First-principles data

layered hexagonal MgMoN₂, under biaxial strain of +4.5% in the (101̄0) plane / vdW-DF3-opt1 / calculated smallest direct gap: 1.486 eV
RbMgTlF4 in I4mm, -1.2% biaxial strain in the (001) plane / PBE0+SOC / calculated smallest direct gap: 5.696 eV
γ-gallium(II) selenide, +0.8% [112̄0] uniaxial strain / rVV10 / calculated smallest direct gap: 0.242 eV; vs lab value: unstrained GaSe (R3m): band gap = 2.0 eV
YNbS4 in P2/c / r2SCAN meta-GGA / calculated smallest direct gap: 1.245 eV
monoclinic Ba₂LaO₆Ta in No. 12 / DFT-LDA / calculated smallest direct gap: 3.668 eV
trigonal ordered Cd₀.₂₅Zn₀.₇₅S₀.₇₅Te₀.₂₅ in No. 156, uniaxial ε_[11̄00] = +1.5%, ε_⊥ = 0 / PBEsol+U / calculated smallest direct gap: 0.240 eV
Cd3ZnS3Se in P3m1 / GGA-PBEsol / calculated smallest direct gap: 0.719 eV
monoclinic ordered Cs₂CaTe₁.₅S₀.₅ in No. 8 / DFT-LDA / calculated smallest direct gap: 2.493 eV
monoclinic ordered Al₀.₂₅In₀.₇₅P₀.₇₅Sb₀.₂₅ in No. 6, +1.2% [100] uniaxial strain / HSE06 hybrid DFT / calculated smallest direct gap: 0.850 eV / energy relative to the unstrained cell: 0.745 meV/atom / uniaxial stress, positive in tension: 0.771 GPa
tetragonal AuLa₂LiO₂Se₂ in No. 115 / revPBE0 / calculated smallest direct gap: 2.912 eV
zinc-blende cadmium(II) oxide, at a pressure of 9 GPa / r2SCAN meta-GGA (remark: doubtful: the gap is so narrow that the bands may be crossed or inverted) / calculated smallest direct gap: 0.016 eV; vs lab value: CdO (rocksalt, Fm-3m) at ambient pressure: smallest direct gap = 2.3 eV (optical band gap)
BeTe in F-43m / HSE12s / calculated smallest direct gap: 4.498 eV; vs lab value: smallest direct gap = 4.1 eV (298 K)
rhombohedral Ag₂Cl₆GaNa in No. 146 / RS-DDH / calculated smallest direct gap: 4.650 eV
hexagonal At₂HSc in No. 194 / DSH / calculated smallest direct gap: 3.375 eV
tetragonal BiCs₂F₅O in No. 107 / HSE06 hybrid DFT / calculated smallest direct gap: 3.899 eV
CaIn2O4 in Cmcm / HSE06 hybrid DFT / calculated smallest direct gap: 3.360 eV; vs lab value: CaIn2O4 (orthorhombic, Pnma): band gap = 3.88 eV (powder, diffuse reflectance)
cubic RhScTe in No. 216 / GGA-PBEsol / calculated smallest direct gap: 0.564 eV
tetragonal AlAs₂B in No. 115, (001)-plane biaxial strain: +1%, cell clamped out of plane / HSE06 hybrid DFT / calculated smallest direct gap: 1.488 eV
orthorhombic B₃N₂P in No. 21 / LC-ωPBE / calculated smallest direct gap: 7.506 eV
AuAlTe2 in I-42d / MS1 / calculated smallest direct gap: 0.520 eV
antiperovskite OSnSr₃ in No. 221 / HSE06 hybrid DFT / calculated smallest direct gap: 0.218 eV
trigonal Al₃GaN₆Sc₂ in No. 156 / revPBE0 / calculated smallest direct gap: 3.308 eV
trigonal CdI₆RhTl in No. 149 / r2SCAN meta-GGA / calculated smallest direct gap: 1.457 eV
Na2HgSiS4 in I-42m / HISS / calculated smallest direct gap: 3.428 eV
tetragonal F₄KMgTl in No. 107 / HSE06 hybrid DFT / calculated smallest direct gap: 5.132 eV
trigonal Ga₂Mg₂Se₅ in No. 164, with the lattice vectors of Mg₂Al₂Se₅ / TASK / calculated smallest direct gap: 1.757 eV
rhombohedral OSe₃Sr₄ in No. 166 / GW (G0W0 from r²SCAN) / calculated smallest direct gap: 4.038 eV
orthorhombic GePt₃Si₂TiZr₂ in No. 44, +2.25% shear, axes [010] and [001] / WC / calculated smallest direct gap: 1.379 eV
Mg3Zn2O5 in R-3m, +1.6% biaxial strain in the (0001) plane / r2SCAN meta-GGA / calculated smallest direct gap: 3.510 eV
Lu2BiAsO8 in C2, +2.4% biaxial strain in the (001) plane, other dimensions held / r2SCAN meta-GGA / calculated smallest direct gap: 1.698 eV
rhombohedral ordered LaAl₀.₅In₀.₅O₃ in No. 148 / HSE06 hybrid DFT / calculated smallest direct gap: 6.064 eV
trigonal Al₂GaP₃ in No. 156, -2.4% [0001] uniaxial strain / DD-r²SCANH / calculated smallest direct gap: 2.846 eV